Calculated properties

cubic GaTi₃ (111) (Pm-3m, No. 221), 11.5 Å thick layer / DFT-LDA / calculated band-gap energy: 0.00 eV
HfTi2VSe8 (P2/m), sheet, 1 layer / HISS / calculated band-gap energy: 0.00 eV
orthorhombic Pt₃NiV₂Si₆ (Fmm2, No. 42) / optPBE-vdW / calculated band-gap energy: 0.00 eV
orthorhombic Au₃AgPd₂Cr₂ (Fmmm, No. 69) / GGA-PBEsol / calculated band-gap energy: 0.00 eV
tetragonal Mg₄CaGe₃ (P4/mmm, No. 123) / HSE / calculated band-gap energy: 0.00 eV
hexagonal LuTeH (11-20) (P-6m2, No. 187), 3.9 Å thick layer / GGA-PBEsol / calculated band-gap energy: 0.74 eV
monoclinic GaZn₂Ag₈ (C2/m, No. 12) / HSEsol / calculated band-gap energy: 0.00 eV
orthorhombic PdLa₂As (110) (Cmcm, No. 63), 8.1 Å thick layer / GGA-PBEsol / calculated band-gap energy: 0.00 eV
LaFeSi3 (I4mm) / GGA-PBEsol / calculated band-gap energy: 0.00 eV
orthorhombic Pd₂Co (001) (Immm, No. 71), 12.1 Å thick layer / PBEsol+SOC / calculated band-gap energy: 0.00 eV
Au4Pd3 (Immm) / DFT-LDA / calculated band-gap energy: 0.00 eV
tetragonal Al₃CuCo₂ (110) (P4/mmm, No. 123), 6.0 Å thick layer / GGA-PBEsol / calculated band-gap energy: 0.00 eV
monoclinic potassium hexabromoiridate (C2/m, No. 12) / HSE (remark: doubtful) / calculated band-gap energy: 0.78 eV
hexagonal iridium monoboride (11-20) (P-6m2, No. 187), 7.5 Å thick layer / HSE / calculated band-gap energy: 0.00 eV
orthorhombic Ir₅Ru (100) (Cmmm, No. 65), 3.8 Å thick layer / rMS-RPBEl / calculated band-gap energy: 0.00 eV
Ga2AlAs3 (Cc), (010) surface, 3.5 Å film / HISS+SOC / calculated band-gap energy: 3.08 eV
monoclinic Hg₂Rb₄O (110) (C2/m, No. 12), 12.3 Å thick layer / HSE / calculated band-gap energy: 0.00 eV
NaBeP (P4/nmm) / HSE / calculated band-gap energy: 2.22 eV
trigonal Ni₅Pd (10-10) (P-3m1, No. 164), 6.6 Å thick layer / HSE / calculated band-gap energy: 0.00 eV
rhombohedral ZnLi₄N₂ (11-20) (R-3m, No. 166), 5.4 Å thick layer / GGA-PBEsol / calculated band-gap energy: 1.06 eV
VNi5, (110) film, about 9 Å thick ({311} on the underlying cubic axes) / HSE / calculated band-gap energy: 0.00 eV
monoclinic Ca₅Ba₄Se₃Te₆ (C2, No. 5) / evGW0@PBEsol / calculated band-gap energy: 2.71 eV
tetragonal UPS (100) (P4/nmm, No. 129), 3.7 Å thick layer / LDA+SOC / calculated band-gap energy: 0.00 eV; vs experimental value: bulk UPS (P4/nmm): band gap = 0 eV (a metal, no gap)
rhombohedral AgPdMgSr (11-20) (R3m, No. 160), 9.2 Å thick layer / HSE / calculated band-gap energy: 0.00 eV
tetragonal AlWTi₂ (P4/mmm, No. 123) / HSE / calculated band-gap energy: 0.00 eV
cubic protactinium(IV) oxide (Fm-3m, No. 225) / r2SCAN-L / calculated band-gap energy: 0.00 eV
tetragonal Pt₄BaSi₄ (001) (I4/m, No. 87), 6.9 Å thick layer / HSE / calculated band-gap energy: 0.00 eV
tetragonal NbHf₄N₄ (001) (I4/m, No. 87), 4.5 Å thick layer / HSEsol / calculated band-gap energy: 0.00 eV
rhombohedral NbFrF₆ (11-20) (R-3, No. 148), 12.2 Å thick layer / HSE / calculated band-gap energy: 7.43 eV
monoclinic TaZrC (110) (C2/m, No. 12), 9.1 Å thick layer / GGA-PBEsol / calculated band-gap energy: 0.00 eV
TaSnS4 (P21/m), sheet, 1 layer / rev-vdW-DF2 / calculated band-gap energy: 0.00 eV
hexagonal baria (10-10) (P6₃/mmc, No. 194), 3.9 Å thick layer / HSEsol / calculated band-gap energy: 2.87 eV; vs experimental value: bulk BaO (rocksalt, Fm-3m): band gap = 4.0 eV